According to GLLB-SC, a 2D sheet of 3R-molybdenum diselenide (1-layer) has a calculated band gap of 2.14 eV. In the lab, MoSe2 (3-layer polytype, R3m) shows an optical gap of 1.4 eV (nanostructure, 2 layers, 4 K, photoluminescence). According to WC, the (0 1 0) CrB-type zirconium monosilicide surface (film thickness 10.0 Å) (remark: doubtful: it includes the strain energy of another functional's geometry) has a surface energy of 2.15 J/m². According to RPBE+D3, InGaAl10As12 in Amm2, orthorhombic (remark: doubtful: it includes the strain energy of another functional's geometry) has an energy of mixing from GaAl5As6 and InAl5As6 in the Pmm2 structure of 0.580 meV/atom. According to PBEsol, Mg$_3$Zn$_2$CdO$_6$ (magnesium zinc cadmium oxide) in P31m, no. 157 has a volume of 12.5 Å³ per atom. At the PBEsol level, a sheet of VCr2S2Te4 shows a mean distance to the nearest neighbour of 2.408 Å, a height between the outermost atoms of 3.894 Å, a lattice constant a of 3.268 Å, a lattice constant b of 17.37 Å and a mean distance from S to its 3 nearest neighbours of 2.268 Å. At the rev-vdW-DF2 level, a 2D sheet of thallium(I) oxide in R$\bar{3}$m, no. 166 (2L) shows a mean electron mass of 0.12 electron masses. According to PBE, a (0 0 1) slab of vanadium dioxide(B) in C2/m, no. 12 (film thickness 18.5 Å) has a mean distance to the nearest neighbour of 1.810 Å, a distance between the film's outermost nuclei of 16.70 Å and a shortest distance between two atoms of 1.671 Å. At the rVV10 level, a zinc-on-yttrium substitution in Ga$_3$YN$_4$ (gallium yttrium nitride) in P$\bar{4}$3m, no. 215 (1 in every 4 substituted) shows a net spin moment of the cell of 0.999 μB and a largest spin moment on one atom of 0.111 μB. At the optB88-vdW level, a neutral arsenic self-interstitial in In$_3$As$_2$Sb in I$\bar{4}$m2, no. 119 (supercell size: 30 atoms, reference: pure elements) (remark: doubtful: it includes the strain energy of another functional's geometry) shows a defect formation energy of 2.77 eV. At the PET-OMAD-S (machine-learned potential) level, a (1 1 0) slab of white tin (tin) (film thickness 4.2 Å) shows a surface energy of 0.56 J/m². Experimentally, Sn (I41/amd) has a mean surface energy of 0.69 J/m². According to PBE, the (001) surface of InSb in Pa-3 (11.9 Å film) (remark: doubtful: the gap is so narrow that the bands may be crossed or inverted) has a calculated smallest direct gap of 0.266 eV. In experiments on bulk InSb (zincblende, F-43m), the band gap is 0.18 eV (298 K). At the PBEsol level, the (0 1 0) RbBSe$_3$ surface in P2$_1$/c, no. 14 (film thickness 18.4 Å) shows a calculated band gap of 1.59 eV. According to RPBE, a (1 1 0) slab of Li-Mg compound Li$_3$Mg$_2$ in C2/m, no. 12 (film thickness 9.1 Å) has a work function of 3.11 eV. At the PBE+D3(BJ) level, a 2D sheet of Hf$_2$ZrS$_4$Se$_2$ in C2/m, no. 12 (2L) shows an ionization potential of 5.92 eV. At the PBEsol level, a hydrogen-on-carbon substitution in CSi$_7$ in R3m, no. 160 (1 in every 4 substituted) shows a mean distance from the doped site to its nearest neighbour of 1.528 Å and a change in volume per atom of 4.362 %. At the PBE level, the Ta-Co-Al-Ag compound Ta$_4$Co$_8$AlAg$_3$ in I4/mmm, no. 139 shows a calculated band gap of 0.00 eV. According to HSE06, a neutral vacancy on the chlorine sublattice in Cs$_2$CoNiCl$_6$ (cesium cobalt nickel chloride) in P$\bar{3}$m1, no. 164 (periodic cell with 30 atoms) has a calculated gap between filled and empty levels of 1.309 eV, a net spin moment of the cell of 14 μB and a largest spin moment on one atom of 2.682 μB. At the r2SCAN level, a neutral H interstitial in Ge3Si5 in Amm2 (32-atom cell) shows a calculated widest gap near the Fermi level of 0.414 eV and a calculated gap between filled and empty levels of 0.000 eV. According to PBEsol, a neutral vacancy on the oxygen sublattice (site 3 of 6) in MgZnO$_2$ (magnesium zinc oxide) in Cm, no. 8 (periodic cell with 36 atoms) has a calculated widest gap near the Fermi level of 2.189 eV and a calculated gap between filled and empty levels of 2.189 eV. In the lab, MgZnO2 (alloy, P63mc) shows a band gap of 4.5 eV (film). At the PBE level, the (11$\bar{2}$0) GaAl$_4$PAs$_4$ surface in R3m, no. 160 (film thickness 4.0 Å) shows a surface energy of 0.56 J/m². At the HSE06@PBE level, InGa$_2$N$_3$ (indium gallium nitride) in I$\bar{4}$m2, no. 119 ((001) biaxial strain ε$_∥$ = +2%, ordered-cell indexing) shows a calculated widest gap near the Fermi level of 1.744 eV and a calculated gap between filled and empty levels of 1.744 eV. According to PBEsol, a neutral oxygen interstitial defect in Sc$_4$InN$_5$ (scandium indium nitride) in C2/m, no. 12 (periodic cell with 30 atoms) has a largest shift of a host atom of 0.382 Å. According to r2SCAN, the (11-20) surface of Zr2CN in R-3m (9.8 Å film) has a surface energy of 3.19 J/m². At the rigid-ion Morse (force field) level, SnSiGe$_2$O$_8$ in P2, no. 3 shows an elastic Debye temperature of 646.5 K.